First-principles data

[GGA-PBEsol] Zr2CP in P-3m1: bulk resistivity at room temperature = 87.1 micro-ohm cm
[r²SCAN] AlB2-type YB2 in P6/mmm: bulk resistivity at room temperature = 14.7 micro-ohm cm [experiment: resistivity 39 μΩ cm (300 K)]
[GGA-PBEsol] hcp Ti (remark: doubtful): bulk resistivity at room temperature = 52.0 micro-ohm cm [experiment: resistivity 42 μΩ cm (α hcp)]
[r²SCAN] NbP in P-6m2 (remark: doubtful): bulk resistivity at room temperature = 24.0 micro-ohm cm [experiment: NbP (non-centrosymmetric tetragonal, I41md): resistivity 33 μΩ cm (single crystal, 300 K, electrical transport)]
[r²SCAN] hexagonal ScS in P6_3/mmc, no. 194: bulk resistivity at room temperature = 27.5 micro-ohm cm [experiment: ScS (Fm-3m): resistivity 20 μΩ cm (300 K)]
[r²SCAN] fluorite-type Al2Cu in Fm-3m, no. 225: bulk resistivity at room temperature = 4.0 micro-ohm cm [experiment: Al2Cu (body-centered tetragonal, I4/mcm): resistivity 8 μΩ cm]
[GGA-PBEsol] delta′-NbN: bulk resistivity at room temperature = 14.7 micro-ohm cm [experiment: NbN (fcc, Fm-3m): resistivity 78 μΩ cm]
[GGA-PBEsol] α-WC, +2.25% biaxial strain in the (10-10) plane, other dimensions held: bulk resistivity at room temperature = 13.8 micro-ohm cm [experiment: unstrained WC (WC type, P-6m2): resistivity 19.2 μΩ cm]
[r²SCAN] cubic AuMg in Pm-3m, no. 221, on the lattice of MgPd: bulk resistivity at room temperature = 3.8 micro-ohm cm
[r²SCAN] tetragonal HfTiCN in P4/mmm, no. 123: bulk resistivity at room temperature = 16.0 micro-ohm cm
[GGA-PBEsol] fluorite-type Sn2Pt, -1.5% uniaxial strain along [111]: bulk resistivity at room temperature = 11.6 micro-ohm cm
[GGA-PBEsol] Ta2WCN2 in P-6m2: bulk resistivity at room temperature = 53.5 micro-ohm cm
[r²SCAN] cubic Ba in Im-3m, no. 229: bulk resistivity at room temperature = 24.7 micro-ohm cm [experiment: resistivity 36 μΩ cm (bcc, 273 K)]
[GGA-PBEsol] TiNbB in P3m1: bulk resistivity at room temperature = 35.5 micro-ohm cm
[r²SCAN] beta-AlLi in Fd-3m, no. 227, -1.5% uniaxial strain along [111]: bulk resistivity at room temperature = 34.9 micro-ohm cm [experiment: unstrained AlLi (NaTl type, Fd-3m): resistivity 10 μΩ cm (approximate value)]
[GGA-PBEsol] cubic AlIrWTi in F-43m, no. 216: bulk resistivity at room temperature = 30.8 micro-ohm cm